Simulation summary

With DFT-r2SCAN, we obtain for 2H-CuAlO2 (P63/mmc) a direction-averaged lattice contribution to the thermal conductivity at room temperature of 64.69 W m⁻¹ K⁻¹, a 300 K lattice thermal conductivity (LTC) transverse to the c axis of 57.03 W m⁻¹ K⁻¹, a c-axis κ_lat at room temperature of 80.03 W m⁻¹ K⁻¹ and an average κ_L at room temperature (isotopically pure) of 65.67 W m⁻¹ K⁻¹. When CuAlO2 (delafossite, R-3m) is measured, the thermal conductivity is 3.5 W/(m K) (298 K, bulk material) and the thermal conductivity is 3.5 W/(m K) (298 K).
With DFT-r2SCAN, we obtain for Li3LaP2 (P-3m1) a direction-averaged lattice contribution to the thermal conductivity at room temperature of 3.826 W m⁻¹ K⁻¹, a 300 K lattice thermal conductivity (LTC) transverse to the c axis of 3.854 W m⁻¹ K⁻¹, a c-axis κ_lat at room temperature of 3.770 W m⁻¹ K⁻¹ and an average κ_L at room temperature (isotopically pure) of 3.855 W m⁻¹ K⁻¹.
With DFT-r2SCAN, we obtain for LiNbO3-type MgTiO3 (R3c) a direction-averaged lattice contribution to the thermal conductivity at room temperature of 13.18 W m⁻¹ K⁻¹, a 300 K lattice thermal conductivity (LTC) transverse to the c axis of 13.18 W m⁻¹ K⁻¹, a c-axis κ_lat at room temperature of 13.18 W m⁻¹ K⁻¹ and an average κ_L at room temperature (isotopically pure) of 13.34 W m⁻¹ K⁻¹. Experimentally, MgTiO3 (R-3) has a thermal conductivity of 6.7 W/(m K) (ceramic, 298 K, 1.7% porosity) and a thermal conductivity of 7.53 W/(m K) (commercial dielectric ceramic grade).
With PET-OMat-S (machine-learned potential), we obtain for ordered Mg0.25Zn0.75Te (P3m1) a direction-averaged lattice contribution to the thermal conductivity at room temperature of 9.165 W m⁻¹ K⁻¹, a 300 K lattice thermal conductivity (LTC) transverse to the c axis of 9.935 W m⁻¹ K⁻¹, a c-axis κ_lat at room temperature of 7.626 W m⁻¹ K⁻¹ and an average κ_L at room temperature (isotopically pure) of 9.426 W m⁻¹ K⁻¹.
Calculations on 4H-SnS2 with PET-MAD-S 1.6+D3(BJ) (machine-learned potential) yield a direction-averaged lattice contribution to the thermal conductivity at room temperature of 9.165 W m⁻¹ K⁻¹, a 300 K lattice thermal conductivity (LTC) transverse to the c axis of 13.09 W m⁻¹ K⁻¹, a c-axis κ_lat at room temperature of 1.320 W m⁻¹ K⁻¹ and an average κ_L at room temperature (isotopically pure) of 9.373 W m⁻¹ K⁻¹. Experimentally, SnS2 (P-3m1) has a thermal conductivity of 3.45 W/(m K) (nanostructure, 16 nm, in the basal plane, 295 K, microfabricated thermoelectric measurement platform).
With PET-MAD-S 1.6+D3(BJ) (machine-learned potential), we obtain for ordered Cd0.6Mg0.4Te (R3m) a direction-averaged lattice contribution to the thermal conductivity at room temperature of 4.060 W m⁻¹ K⁻¹, a 300 K lattice thermal conductivity (LTC) transverse to the c axis of 4.433 W m⁻¹ K⁻¹ and an average κ_L at room temperature (isotopically pure) of 4.141 W m⁻¹ K⁻¹.
With PET-OMAD-S (machine-learned potential), we obtain for 2H-SiC (P63mc) (+1.5% biaxial strain in the (11-20) plane) a direction-averaged lattice contribution to the thermal conductivity at room temperature of 378.9 W m⁻¹ K⁻¹, a 300 K lattice thermal conductivity (LTC) transverse to the c axis of 402.3 W m⁻¹ K⁻¹, a c-axis κ_lat at room temperature of 331.9 W m⁻¹ K⁻¹ and an average κ_L at room temperature (isotopically pure) of 424.0 W m⁻¹ K⁻¹. In experiments on unstrained SiC (4H, P63mc), the thermal conductivity is 345 W/(m K) (single crystal, along c, 300 K, semi-insulating). In experiments on unstrained SiC (6H, P63mc), the thermal conductivity is 4.9 W/(cm K) (300 K). In experiments on unstrained SiC (α, P63mc), the thermal conductivity is 490 W/(m K) (in the basal plane).
With DFT-r2SCAN, we obtain for ordered LiCd0.5Zn0.5Sb (R3m) a direction-averaged lattice contribution to the thermal conductivity at room temperature of 3.644 W m⁻¹ K⁻¹, a 300 K lattice thermal conductivity (LTC) transverse to the c axis of 3.736 W m⁻¹ K⁻¹, a c-axis κ_lat at room temperature of 3.461 W m⁻¹ K⁻¹ and an average κ_L at room temperature (isotopically pure) of 3.691 W m⁻¹ K⁻¹.
With PET-MAD-S 1.6 (machine-learned potential), we obtain for zinc-blende AlN (external pressure of 3 GPa) a direction-averaged lattice contribution to the thermal conductivity at room temperature of 319.9 W m⁻¹ K⁻¹ and an average κ_L at room temperature (isotopically pure) of 320.4 W m⁻¹ K⁻¹. As measured, AlN (wurtzite, P63mc) at ambient pressure has a thermal conductivity of 260 W/(m K).
Calculations on ZnSnP2 (P-4m2) with DFT-r2SCAN yield a direction-averaged lattice contribution to the thermal conductivity at room temperature of 47.68 W m⁻¹ K⁻¹, a 300 K lattice thermal conductivity (LTC) transverse to the c axis of 49.84 W m⁻¹ K⁻¹, a c-axis κ_lat at room temperature of 43.37 W m⁻¹ K⁻¹ and an average κ_L at room temperature (isotopically pure) of 56.72 W m⁻¹ K⁻¹. In the lab, ZnSnP2 (I-42d) shows a thermal conductivity of 4.2 W/(m K) (polycrystal, 300 K, flash thermal diffusivity).
With DFT-PBEsol, we obtain for zinc-blende InP (F-43m) a direction-averaged lattice contribution to the thermal conductivity at room temperature of 66.41 W m⁻¹ K⁻¹ and an average κ_L at room temperature (isotopically pure) of 67.14 W m⁻¹ K⁻¹. Experimentally, it has a thermal conductivity of 70 W/(m K) (zincblende, 298 K).
With DFT-r2SCAN, we obtain for Cs2NaAlCl6 (Fm-3m) a direction-averaged lattice contribution to the thermal conductivity at room temperature of 0.925 W m⁻¹ K⁻¹ and an average κ_L at room temperature (isotopically pure) of 0.927 W m⁻¹ K⁻¹.
Calculations on c-BAs (uniaxial strain ε = -2% along [001]) with DFT-PBEsol yield a direction-averaged lattice contribution to the thermal conductivity at room temperature of 1197 W m⁻¹ K⁻¹, a 300 K lattice thermal conductivity (LTC) transverse to the c axis of 1213 W m⁻¹ K⁻¹, a c-axis κ_lat at room temperature of 1167 W m⁻¹ K⁻¹ and an average κ_L at room temperature (isotopically pure) of 1374 W m⁻¹ K⁻¹. When BAs (zincblende, F-43m) is measured, the thermal conductivity is 1000 W/(m K) (single crystal, grown by chemical vapor transport). When unstrained BAs (F-43m) is measured, the thermal conductivity is 1000 W/(m K). When unstrained BAs (zincblende, F-43m) is measured, the thermal conductivity is 1300 W/(m K) (single crystal, 298 K).
Calculations on Sr6S5 (C2/m) with PET-MAD-S 1.6+D3(BJ) (machine-learned potential) yield a direction-averaged lattice contribution to the thermal conductivity at room temperature of 7.274 W m⁻¹ K⁻¹ and an average κ_L at room temperature (isotopically pure) of 7.317 W m⁻¹ K⁻¹.
With PET-MAD-S 1.6 (machine-learned potential), we obtain for BeCdO2 (I-42d) (external pressure of 1.5 GPa) a direction-averaged lattice contribution to the thermal conductivity at room temperature of 8.319 W m⁻¹ K⁻¹, a 300 K lattice thermal conductivity (LTC) transverse to the c axis of 9.100 W m⁻¹ K⁻¹, a c-axis κ_lat at room temperature of 6.757 W m⁻¹ K⁻¹ and an average κ_L at room temperature (isotopically pure) of 8.492 W m⁻¹ K⁻¹.
Calculations on defect chalcopyrite CdIn2Te4 (I-4) with PET-OMat-S (machine-learned potential) yield a direction-averaged lattice contribution to the thermal conductivity at room temperature of 2.266 W m⁻¹ K⁻¹, a 300 K lattice thermal conductivity (LTC) transverse to the c axis of 2.133 W m⁻¹ K⁻¹, a c-axis κ_lat at room temperature of 2.533 W m⁻¹ K⁻¹ and an average κ_L at room temperature (isotopically pure) of 2.288 W m⁻¹ K⁻¹. In experiments on CdIn2Te4 (I-4), the thermal conductivity is 1.2 W/(m K) (300 K).